Task: estimate the MACE-MPA-0 (machine-learned potential) result for Ag₄O₄PbSr (space group C2) (+3% equibiaxial strain in (010), other strain components zero).
Answer: strain energy E_s 11.37 meV per atom and mean biaxial stress (tension positive) 3.023 GPa

Q: What does PBE+D3(BJ) give for LiICl2 (space group R-3m)?
A: The calculated smallest direct gap is 1.913 eV.

Task: estimate the GGA-PBE result for IrNiPt₂Si₄ (space group Pm) (-4.5% equibiaxial strain in (001), other strain components zero).
Answer: average DOS within approximately ±0.2 eV of the Fermi level 0.228 states/eV per atom

Q: What does PBE+U give for KFeVO4 (space group Cmcm)?
A: The magnetic moment per atom is 0.00 μB per atom.

Q: What does GGA-PBEsol give for Mg₅S₅SeZn (space group P2)?
A: The D_calc is 2.620 g/cm^3, the average distance from each atom to its closest neighbor is 2.411 Å, the cell parameter a is 5.651 Å, the b is 5.647 Å, the lattice constant c is 8.920 Å and the conventional unit-cell parameter β is 108.4 °.

Task: estimate the mBJ result for O₆Si₂Sn (space group C2).
Answer: calculated E_gap 5.64 eV

Task: estimate the PBE+D3(BJ) result for ZrTiTe4 (space group P-3m1).
Answer: D_calc 6.783 g/cm^3, average distance from each atom to its closest neighbor 2.815 Å, cell parameter a 3.778 Å, lattice constant c 12.86 Å and ⟨d_NN⟩ (Te site, 3-fold coordination) 2.815 Å

Q: What does HSE give for an ultrathin sheet of molybdenum(VI) sulfide (uniaxial Δa/a_0 = -0.75%, with a the shortest lattice vector) (remark: doubtful: the cells may differ in a second way, such as a distortion that only some of them made, so their differences needn't come from the stated change)?
A: The calculated smallest direct gap is 2.259 eV.

Task: estimate the HSE06@PBE result for Ga2InN3 (space group R3) (+0.8% uniaxial strain along [0001]).
Answer: calculated E_gap 1.86 eV

Q: What does GGA-PBE give for Nb₄Ni₃Zn₅ (space group P6₃/mmc)?
A: The cell parameter a is 4.960 Å and the lattice constant c is 16.16 Å.

When unstrained LiFePO4 (olivine, orthorhombic, Pnma) is measured, the ordered moment is 4.09 μB (for Fe, quoted from earlier work).
Task: estimate the LDA+U result for olivine lithium iron(II) phosphate ((001) biaxial strain, ε = -3%) (remark: not the ground state).
Answer: maximum site-projected spin moment 3.637 μB

Q: What does LDA give for AgFe₄InO₈ (space group F4̄3m) (remark: not the ground state; doubtful)?
A: The maximum site-projected spin moment is 3.463 μB.